Computed values

rhombohedral CaCeFe$_2$O$_6$ [R32, No. 155], at a pressure of 2 GPa by DFT (PBEsol) → volume per atom 10.5 Å3/atom
Hf3N4 [I-43d] by DFT (PBEsol) → volume per atom 15.2 Å3/atom
NbTi2C2Si [P-6m2] by PET-OMat-S (machine-learned potential) → volume per atom 12.5 Å3/atom
Ta$_3$AlC$_2$ MAX phase, +1.5% [0001] uniaxial strain by MACE-MPA-0 (machine-learned potential) → volume per atom 13.2 Å3/atom; vs expt.: unstrained Ta3AlC2 (P63/mmc): volume 13.18 Å³/atom (293 K, diffraction)
hexagonal MgY$_2$Te$_4$ [P$\bar{6}$m2, No. 187], biaxial ε$_∥$ = +1%, (0001) plane by DFT (PBE) → volume per atom 41.4 Å3/atom
rorisite (CaFCl) [P4/nmm, No. 129], biaxial ε$_∥$ = +3.6%, (100) plane by AM05 → volume per atom 17.9 Å3/atom; vs expt.: unstrained CaFCl (P4/nmm): volume 17.23 Å³/atom (diffraction)
hexagonal Be$_2$TaVC$_2$ [P$\bar{6}$m2, No. 187], biaxial ε$_∥$ = +1.5%, (10$\bar{1}$0) plane by DFT (PBE) → volume per atom 8.9 Å3/atom
beta-hafnium nitride iodide by PBE+D3(BJ) → volume per atom 20.3 Å3/atom
orthorhombic Ti$_3$Cu$_2$Al [Pmmn, No. 59], +0.8% [010] uniaxial strain by DFT-LDA → volume per atom 14.1 Å3/atom
RuCoGeAl [P4mm] by DFT (PBE) → volume per atom 12.9 Å3/atom
hcp molybdenum by DFT (PBEsol) → volume per atom 15.6 Å3/atom; vs expt.: Mo (Im-3m): volume 15.59 Å³/atom (diffraction)
cubic Cu$_4$OS [P$\bar{4}$3m, No. 215] by MACE-MPA-0 (machine-learned potential) → volume per atom 16.5 Å3/atom
CuInTe2 [R3m], +0.8% biaxial strain in the (0001) plane by DFT (PBEsol) → volume per atom 29.6 Å3/atom; vs expt.: unstrained CuInTe2 (I-42d): volume 29.33 Å³/atom (diffraction)
orthorhombic sodium iron trifluoride [Cmcm, No. 63] by PET-OMat-S (machine-learned potential) → volume per atom 12.4 Å3/atom; vs expt.: volume 11.95 Å³/atom (300 K, diffraction)
rhombohedral AlIn$_2$GaO$_6$ [R3, No. 146] by MACE-MPA-0 (machine-learned potential) → volume per atom 11.0 Å3/atom
Hf3NiSi4 [Pm], +2.25% biaxial strain in the (010) plane by DFT (PBE) → volume per atom 16.7 Å3/atom
monoclinic InAlO$_3$ [C2/m, No. 12] by MACE-MPA-0+D3(BJ) (machine-learned potential) → volume per atom 12.0 Å3/atom
B1 chromium nitride by DFT (PBE) (remark: not the ground state) → volume per atom 9.1 Å3/atom; vs expt.: volume 8.92 Å³/atom (diffraction)
trigonal Mo$_2$Ru$_2$CP$_3$ [P3m1, No. 156] by DFT (PBE) → volume per atom 13.3 Å3/atom
tetragonal Al$_5$PAs$_4$ [I$\bar{4}$m2, No. 119] by PET-MAD-S 1.6 (machine-learned potential) → volume per atom 22.4 Å3/atom
tetragonal NbNi$_9$Ga$_2$ [P4/mmm, No. 123], biaxial ε$_∥$ = +2%, (001) plane by PET-OMat-S (machine-learned potential) → volume per atom 11.9 Å3/atom
Ba4HfO6 [R-3c] by DFT (PBE) → volume per atom 18.5 Å3/atom
tetragonal ScGa$_2$AlN$_4$ [P$\bar{4}$2m, No. 111], at a pressure of 8 GPa by DFT (PBEsol) → volume per atom 11.4 Å3/atom
tetragonal Zn$_4$GeSi$_3$As$_8$ [P$\bar{4}$, No. 81] by MACE-MPA-0+D3(BJ) (machine-learned potential) → volume per atom 21.8 Å3/atom
orthorhombic AuCuSn$_2$ [Imm2, No. 44], biaxial ε$_∥$ = +1.5%, (100) plane by PET-MAD-S 1.6 (machine-learned potential) → volume per atom 21.1 Å3/atom
Cs2NaSbCl6 double perovskite [Fm-3m] by DFT (PBEsol) → volume per atom 30.7 Å3/atom
cubic Ca$_3$In [Fm$\bar{3}$m, No. 225], biaxial ε$_∥$ = +0.75%, (111) plane by DFT (PBE) → volume per atom 33.2 Å3/atom
monoclinic SrC$_2$N$_2$Se$_2$ [C2/c, No. 15], -2.4% [001] uniaxial strain by DFT (PBEsol) → volume per atom 19.9 Å3/atom
monoclinic MgZnO$_2$ [Cm, No. 8] by DFT (PBE) → volume per atom 12.3 Å3/atom
rhombohedral Nb$_2$CO [R$\bar{3}$m, No. 166] by DFT (PBEsol) → volume per atom 11.2 Å3/atom
trigonal Se [P3221], +1.6% biaxial strain in the (0001) plane by PBE+D3(BJ) → volume per atom 25.0 Å3/atom; vs expt.: unstrained Se (P3121): volume 27.26 Å³/atom (diffraction)
orthorhombic MnFeCo$_2$Ni$_4$ [Pmm2, No. 25] by DFT (PBEsol) → volume per atom 10.7 Å3/atom